| Compound | Symmetry | Method | Atomic volume [A^3/atom] | observed |
|---|---|---|---|---|
| PbSnSi4C5Ge | Cm | DFT (LDA) | 13.2 | - |
| SnSiGeO6 | P1 | DFT-PBE | 15.2 | - |
| antiperovskite SnCa3O | - | DFT-PBE | 22.7 | volume = 22.59 Å³/atom (diffraction) |
| Zr3TiHfN5 | Imm2 | DFT-PBEsol | 11.3 | - |